Calculations on TiWC2 in P4/mmm with r²SCAN yield an atomic volume of 10 Å3/atom. Calculations on Ca2SnS4 in P-4 with r2SCAN+rVV10 yield an atomic volume of 27 Å3/atom. With r²SCAN, we obtain for K3DyF6 in P-31m an atomic volume of 25 Å3/atom. With r2SCAN+rVV10, we obtain for PtSnO in P21/c an atomic volume of 16 Å3/atom. Calculations on Cu8Os4Ta3NbO24 in R-3 with r2SCAN+U yield an atomic volume of 11 Å3/atom. Calculations on SrCaSc2O5 in P21/m with r²SCAN yield an atomic volume of 13 Å3/atom. With GGA-PBEsol, we obtain for Co4PdS5 in I-4 an atomic volume of 15 Å3/atom. Calculations on K3(TeO3)I in P3 with r²SCAN yield an atomic volume of 32 Å3/atom. Calculations on Rh2O3(II)-type Ga2O3 with r²SCAN yield an atomic volume of 9 Å3/atom. Measurements on Ga2O3 (C2/m) find a volume of 10.44 Å³/atom (273 K, diffraction). With r2SCAN+rVV10, we obtain for ZnPdGa2Te5 in P3m1 an atomic volume of 29 Å3/atom. With r²SCAN, we obtain for Mn2CoGe in I-4m2 an atomic volume of 12 Å3/atom. Calculations on YCrO3 in R3c with r2SCAN+U yield an atomic volume of 11 Å3/atom. Calculations on Hf2GeO2 in P-1 with r²SCAN yield an atomic volume of 15 Å3/atom. Calculations on InGaSe in P-3m1 with r2SCAN+rVV10 yield an atomic volume of 28 Å3/atom. With r²SCAN, we obtain for BaAuGaSe3 in P4/mcc an atomic volume of 27 Å3/atom. Calculations on MnSc2HfSe6 in P-31m with r2SCAN+rVV10 yield an atomic volume of 24 Å3/atom. Calculations on Sr5As2O2 in Pbam with r²SCAN yield an atomic volume of 25 Å3/atom. With r²SCAN, we obtain for BaRh2Ge2As4 in P-1 an atomic volume of 22 Å3/atom. Calculations on Nb in Pm-3n with r²SCAN yield an atomic volume of 18 Å3/atom. In the lab, Nb (Im-3m) shows a volume of 18.07 Å³/atom (diffraction). With r²SCAN, we obtain for TiC in P63/mmc an atomic volume of 10 Å3/atom. Measurements on TiC (Fm-3m) find a volume of 10.13 Å³/atom (diffraction). With r2SCAN+rVV10, we obtain for UReO6 in P21/c an atomic volume of 16 Å3/atom. Calculations on LuGaO in P21/c with r²SCAN yield an atomic volume of 16 Å3/atom. With r²SCAN, we obtain for ScHf3N5 in Cm an atomic volume of 13 Å3/atom. Calculations on MgAu2S2 in I4/mmm with r2SCAN+rVV10 yield an atomic volume of 20 Å3/atom. With r2SCAN+U, we obtain for Ba(VO)2(AsO4)2 in Cc an atomic volume of 13 Å3/atom. Calculations on Sr3CaMn2W2O12 in P1 with r2SCAN+U yield an atomic volume of 13 Å3/atom. Calculations on Sc2GeSe5 in P-1 with r2SCAN+rVV10 yield an atomic volume of 25 Å3/atom. With r²SCAN, we obtain for Mn4Ni2Pt2B in P4/mmm an atomic volume of 13 Å3/atom. With r²SCAN, we obtain for KOsBeH7 in P-1 an atomic volume of 11 Å3/atom. With r2SCAN+U, we obtain for V2MoO5 in P21/c an atomic volume of 11 Å3/atom. Calculations on CsRbKAuPb3Sn in P21/m with r2SCAN+rVV10 yield an atomic volume of 39 Å3/atom. With r²SCAN, we obtain for InWO in P-1 an atomic volume of 18 Å3/atom.